## chalcopyrite AgGaSe2
r2SCAN+rVV10 with independent particles and r2SCAN+rVV10's gap results
high-frequency dielectric constant ε∞ in the independent-particle approximation: 8.10
polarization-dependent absorption edge shift: 0.26 eV
measured: electronic permittivity 6.8 (chalcopyrite)

## SbTeI in C2/m
an independent-particle absorption spectrum (r2SCAN, shifted to HSE06's gap) results
high-frequency dielectric constant ε∞ in the independent-particle approximation: 12.11
calculated offset of the absorption edge above Eg: 0.42 eV

## K2TiH6 in Fm-3m
r2SCAN with independent particles and r2SCAN's gap results
high-frequency dielectric constant ε∞ in the independent-particle approximation: 3.13
polarization-dependent absorption edge shift: 0.00 eV

## orthorhombic GeS in Pnma
r2SCAN+rVV10 with independent particles and HSE06's gap results
high-frequency dielectric constant ε∞ in the independent-particle approximation: 10.34
polarization-dependent absorption edge shift: 0.49 eV
maximum theoretical power conversion efficiency (PCE) of a solar absorber layer 500 nm thick: 14.8 %
α at λ = 589 nm: 0.38 per μm
measured: electronic permittivity 14.8 (along c)

## SrCaTi2O6 in Cmcm
r2SCAN with independent particles and HSE06's gap results
high-frequency dielectric constant ε∞ in the independent-particle approximation: 4.99
Abbe number: 18.4
polarization-dependent absorption edge shift: 0.06 eV
α at λ = 589 nm: 0.00 per μm

## K2HgF2 in I4/mmm
an independent-particle absorption spectrum (r2SCAN+rVV10, shifted to HSE06's gap) results
high-frequency dielectric constant ε∞ in the independent-particle approximation: 3.51
Δn(ω→0) in the IPA: 0.269
static refractive index in the independent-particle approximation: 1.87
polarization-dependent absorption edge shift: 1.59 eV
calculated offset of the absorption edge above Eg: 1.79 eV

## PdSeO4 in C2/c
r2SCAN+rVV10 with independent particles and HSE06's gap results
high-frequency dielectric constant ε∞ in the independent-particle approximation: 3.97
Abbe number: 17.6
polarization-dependent absorption edge shift: 0.06 eV
α at λ = 589 nm: 0.00 per μm

## KCuZnS2 in I-4m2
r2SCAN+rVV10 with independent particles and HSE06's gap results
high-frequency dielectric constant ε∞ in the independent-particle approximation: 5.08
polarization-dependent absorption edge shift: 0.28 eV
maximum theoretical power conversion efficiency (PCE) of a solar absorber layer 500 nm thick: 8.8 %
α at λ = 589 nm: 0.00 per μm

## K2CuGaP2 in Pnma
r2SCAN+rVV10 with independent particles and HSE06's gap results
high-frequency dielectric constant ε∞ in the independent-particle approximation: 8.42
polarization-dependent absorption edge shift: 0.57 eV
maximum theoretical power conversion efficiency (PCE) of a solar absorber layer 500 nm thick: 14.1 %
α at λ = 589 nm: 16.04 per μm

## KGa3 in I-4m2
r2SCAN with independent particles and r2SCAN's gap results
high-frequency dielectric constant ε∞ in the independent-particle approximation: 27.05
polarization-dependent absorption edge shift: 0.15 eV

## 4H-CdBr2
r2SCAN+rVV10 with independent particles and HSE06's gap results
high-frequency dielectric constant ε∞ in the independent-particle approximation: 3.99
Abbe number: 25.6
polarization-dependent absorption edge shift: 0.26 eV
maximum theoretical power conversion efficiency (PCE) of a solar absorber layer 500 nm thick: 0.0 %
α at λ = 589 nm: 0.00 per μm

## TaOI2 in C2/m
an independent-particle absorption spectrum (r2SCAN, shifted to HSE06's gap) results
high-frequency dielectric constant ε∞ in the independent-particle approximation: 6.49
Δn(ω→0) in the IPA: 0.376
static refractive index in the independent-particle approximation: 2.55
calculated offset of the absorption edge above Eg: 0.53 eV

## RaTeI in Pnma
r2SCAN+rVV10 with independent particles and HSE06's gap results
high-frequency dielectric constant ε∞ in the independent-particle approximation: 7.53
polarization-dependent absorption edge shift: 1.26 eV
maximum theoretical power conversion efficiency (PCE) of a solar absorber layer 500 nm thick: 16.1 %
α at λ = 589 nm: 25.10 per μm

## β-LiAsSe2
r2SCAN+rVV10 with independent particles and r2SCAN+rVV10's gap results
high-frequency dielectric constant ε∞ in the independent-particle approximation: 12.53
polarization-dependent absorption edge shift: 0.23 eV

## scheelite-type CaZnF4
r2SCAN with independent particles and HSE06's gap results
high-frequency dielectric constant ε∞ in the independent-particle approximation: 2.17
Abbe number: 96.6
polarization-dependent absorption edge shift: 0.24 eV
maximum theoretical power conversion efficiency (PCE) of a solar absorber layer 500 nm thick: 0.0 %
α at λ = 589 nm: 0.00 per μm

## Cs2VOF5 in I4mm, gap: HSE06, wavelength: 589, thickness: 500
PBEsol with independent particles and HSE06's gap results
high-frequency dielectric constant ε∞ in the independent-particle approximation: 2.67

## MgIn2Se4 in R-3m
r2SCAN+rVV10 with independent particles and HSE06's gap results
high-frequency dielectric constant ε∞ in the independent-particle approximation: 6.47
polarization-dependent absorption edge shift: 0.56 eV
maximum theoretical power conversion efficiency (PCE) of a solar absorber layer 500 nm thick: 23.0 %
α at λ = 589 nm: 1.96 per μm

## CaTiN2 in Pmmn
r2SCAN+rVV10 with independent particles and HSE06's gap results
high-frequency dielectric constant ε∞ in the independent-particle approximation: 6.98
polarization-dependent absorption edge shift: 1.53 eV
maximum theoretical power conversion efficiency (PCE) of a solar absorber layer 500 nm thick: 25.4 %
α at λ = 589 nm: 8.42 per μm

## Li2ZnGeS4 in Pmn2_1
r2SCAN with independent particles and HSE06's gap results
high-frequency dielectric constant ε∞ in the independent-particle approximation: 4.67
Abbe number: 19.6
polarization-dependent absorption edge shift: 0.38 eV
α at λ = 589 nm: 0.00 per μm

## Hg3GaSn2F9 in P-1
r2SCAN with independent particles and HSE06's gap results
high-frequency dielectric constant ε∞ in the independent-particle approximation: 4.10
polarization-dependent absorption edge shift: 0.43 eV
maximum theoretical power conversion efficiency (PCE) of a solar absorber layer 500 nm thick: 7.6 %
α at λ = 589 nm: 0.00 per μm

## K2SrP6 in P6/mmm
r2SCAN+rVV10 with independent particles and HSE06's gap results
high-frequency dielectric constant ε∞ in the independent-particle approximation: 6.37
polarization-dependent absorption edge shift: 0.12 eV
maximum theoretical power conversion efficiency (PCE) of a solar absorber layer 500 nm thick: 10.7 %
α at λ = 589 nm: 0.44 per μm

## chalcopyrite CdSiAs2 in I-42d, gap: HSE06, wavelength: 589, thickness: 500
r2SCAN+rVV10 with independent particles and HSE06's gap results
high-frequency dielectric constant ε∞ in the independent-particle approximation: 10.66
measured: electronic permittivity 11.6 (in the basal plane)

## beta-Ga2O3 in C2/m
r2SCAN+rVV10 with independent particles and HSE06's gap results
high-frequency dielectric constant ε∞ in the independent-particle approximation: 3.47
Abbe number: 43.7
polarization-dependent absorption edge shift: 0.67 eV
α at λ = 589 nm: 0.00 per μm
measured: electronic permittivity 3.57 (β)

## SiICl in C2/m
r2SCAN+rVV10 with independent particles and HSE06's gap results
high-frequency dielectric constant ε∞ in the independent-particle approximation: 4.23
polarization-dependent absorption edge shift: 2.15 eV
maximum theoretical power conversion efficiency (PCE) of a solar absorber layer 500 nm thick: 15.5 %
α at λ = 589 nm: 0.00 per μm

## Si2Cl3F in Cm
r2SCAN+rVV10 with independent particles and HSE06's gap results
high-frequency dielectric constant ε∞ in the independent-particle approximation: 3.33
polarization-dependent absorption edge shift: 2.59 eV
maximum theoretical power conversion efficiency (PCE) of a solar absorber layer 500 nm thick: 5.1 %
α at λ = 589 nm: 0.00 per μm

## BaCaSn in Pnma, gap: own, wavelength: 589, thickness: 500
r2SCAN+rVV10 with independent particles and r2SCAN+rVV10's gap results
high-frequency dielectric constant ε∞ in the independent-particle approximation: 15.27

## MgSn2WO6 in R3
r2SCAN with independent particles and HSE06's gap results
high-frequency dielectric constant ε∞ in the independent-particle approximation: 4.83
polarization-dependent absorption edge shift: 0.23 eV
maximum theoretical power conversion efficiency (PCE) of a solar absorber layer 500 nm thick: 5.3 %
α at λ = 589 nm: 0.00 per μm

## Li4MoO5 in Cc, gap: HSE06, wavelength: 1550, thickness: 500
r2SCAN+rVV10 with independent particles and HSE06's gap results
high-frequency dielectric constant ε∞ in the independent-particle approximation: 4.65

## ZnP2S3 in P3
r2SCAN+rVV10 with independent particles and HSE06's gap results
high-frequency dielectric constant ε∞ in the independent-particle approximation: 5.60
Abbe number: 17.0
polarization-dependent absorption edge shift: 0.30 eV
maximum theoretical power conversion efficiency (PCE) of a solar absorber layer 500 nm thick: 0.5 %
α at λ = 589 nm: 0.00 per μm

## KAuTe in Pmma, gap: HSE06, wavelength: 589, thickness: 500
r2SCAN+rVV10 with independent particles and HSE06's gap results
high-frequency dielectric constant ε∞ in the independent-particle approximation: 5.82

## Hg2SnF4 in I4/m
r2SCAN+rVV10 with independent particles and HSE06's gap results
high-frequency dielectric constant ε∞ in the independent-particle approximation: 4.39
polarization-dependent absorption edge shift: 0.00 eV
maximum theoretical power conversion efficiency (PCE) of a solar absorber layer 500 nm thick: 19.1 %
α at λ = 589 nm: 0.00 per μm

## LiTaMoO6 in R3
r2SCAN with independent particles and G0W0's gap results
high-frequency dielectric constant ε∞ in the independent-particle approximation: 5.05
Abbe number: 19.9
polarization-dependent absorption edge shift: 0.00 eV
maximum theoretical power conversion efficiency (PCE) of a solar absorber layer 500 nm thick: 0.0 %
α at λ = 285 nm: 2.81 per μm